{"compound": "ZrWSn2S8", "space_group": "C2/m", "system": "+3.38% shear strain between [010] and [001]", "method": "DFT-PBEsol", "DOS within ~0.4 eV of EF [states/eV per atom]": 0.384}
{"compound": "LiNbO3-type zinc metagermanate", "system": "+1% biaxial strain in the (10-10) plane", "method": "DFT-PBE", "volume per atom [Å3/atom]": 10.1}
{"compound": "orthorhombic MgMnTe2", "space_group": "Pmn21, orthorhombic", "method": "DFT-PBE", "remark": "not the ground state", "volume per atom [Å3/atom]": 33.3}
{"compound": "orthorhombic SrLaVO4", "space_group": "Aem2, orthorhombic", "method": "PBE+U", "unit-cell edge length a [Å]": 5.692, "b-axis length [Å]": 5.547, "lattice constant c [Å]": 12.52}
{"compound": "monoclinic PtPd3Ge4", "space_group": "Pm, monoclinic", "system": "-1% biaxial strain in the (001) plane", "method": "DFT-PBEsol", "calculated energy gap [eV]": 0.00}
{"compound": "WSi2", "space_group": "P6/mmm", "method": "DFT-PBE", "remark": "doubtful: it includes the strain energy of another functional's geometry", "relative energy E_rel vs. the MoSi2-type polymorph [meV atom⁻¹]": 685.1}
{"compound": "rhombohedral Cd2SSe", "space_group": "R3m, rhombohedral", "method": "DFT-PBEsol", "effective mass of electrons [mₑ]": 0.07}
{"compound": "alpha-quartz germanium(IV) oxide", "space_group": "P3121, trigonal", "experiment": "bulk modulus = 42 GPa (single crystal, from measured single-crystal elastic constants)", "method": "DFT-r2SCAN", "B0 [GPa]": 41}
{"compound": "BaAg2SnS4", "space_group": "I222", "system": "+1% biaxial strain in the (001) plane", "experiment": "BaAg2SnS4 (I222): a = 6.854, b = 7.127, c = 8.117 Å (diffraction, on the paper's own axes); unstrained BaAg2SnS4 (orthorhombic, I222): density = 5.003 g/cm³ (single crystal, X-ray density)", "method": "DFT-r2SCAN", "unit-cell edge length a [Å]": 6.917, "b-axis length [Å]": 7.305, "lattice constant c [Å]": 8.115, "mass density [g/cc]": 4.859, "mean distance to the closest neighbouring atom [Å]": 2.538, "shortest S nearest-neighbour distance [Å]": 2.410}
{"compound": "orthorhombic Hf2ZrTaO8", "space_group": "C222, orthorhombic", "method": "DFT-r2SCAN", "remark": "doubtful: it includes the strain energy of another functional's geometry", "ΔHf [eV per atom]": -3.54}
{"compound": "Sc2InAlO6", "space_group": "P-6m2", "method": "DFT-PBEsol", "effective mass of electrons [mₑ]": 0.56}
{"compound": "InGa2YN4", "space_group": "P3m1", "method": "DFT-PBEsol", "hole eff. mass (directional harmonic avg.) [mₑ]": 0.663, "isotropic shear modulus μ (Hill approximation) [GPa]": 39.63, "Hill Young's modulus EH [GPa]": 108.8, "elastic modulus C11 [GPa]": 224.2, "elastic modulus C12 [GPa]": 95.20}
{"compound": "tetragonal HfTaC2", "space_group": "P4/mmm, tetragonal", "method": "DFT-r2SCAN", "B0 [GPa]": 292}
{"compound": "indium(II) selenide (InSe)", "system": "ultrathin sheet", "method": "DFT-PBE", "unit-cell edge length a [Å]": 4.085, "mean distance to the closest neighbouring atom [Å]": 2.682, "height difference Δz between the highest and lowest atoms [Å]": 5.380}
{"compound": "monoclinic InGa2AlP4", "space_group": "Cm, monoclinic", "system": "+2% biaxial strain in the (010) plane, other dimensions held", "method": "HSE06@PBE", "calculated Eg (direct) [eV]": 1.828}
{"compound": "rhombohedral NiCu3", "space_group": "R-3m, rhombohedral", "method": "PET-OMat-S (machine-learned potential)", "ΔHf [eV per atom]": 0.00}
{"compound": "orthorhombic CdHgZnSe3", "space_group": "Imm2, orthorhombic", "system": "-2.25% uniaxial strain along [100]", "method": "DFT-PBEsol", "volume per atom [Å3/atom]": 26.1}
{"compound": "chalcopyrite lithium indium ditelluride", "space_group": "I-42d, tetragonal", "system": "+4.5% biaxial strain in the (001) plane", "method": "DFT-PBE", "lowest optical phonon frequency at Γ (imaginary shown as negative) [cm^-1]": 45.91}
{"compound": "tetragonal Pb2ZrSnO6", "space_group": "P4mm, tetragonal", "system": "+1% biaxial strain in the (110) plane, other dimensions held", "method": "DFT-PBEsol", "effective mass of electrons [mₑ]": 0.41}
{"compound": "monoclinic FeNi2B3", "space_group": "C2/m, monoclinic", "method": "MACE-MPA-0 (machine-learned potential)", "isotropic shear modulus μ (Hill approximation) [GPa]": 109.7, "Hill Young's modulus EH [GPa]": 284.2}
{"compound": "orthorhombic MgMnSeTe", "space_group": "Pmm2, orthorhombic", "method": "DFT-PBEsol", "hole eff. mass (directional harmonic avg.) [mₑ]": 0.799, "max. atomic spin moment ms [μB]": 4.063}
{"compound": "cubic PtAl", "space_group": "Pm-3m, cubic", "system": "on the lattice of NiAl", "method": "optB88-vdW", "B0 [GPa]": 413}
{"compound": "rhombohedral CdPbTe2", "space_group": "R3m, rhombohedral", "method": "RPBE", "remark": "doubtful: it includes the strain energy of another functional's geometry", "ΔHf [eV per atom]": -0.36}
{"compound": "rhombohedral BiAlSb2Te6", "space_group": "R3m, rhombohedral", "system": "+2.4% biaxial strain in the (0001) plane", "method": "r2SCAN+D3(BJ)", "volume per atom [Å3/atom]": 32.5}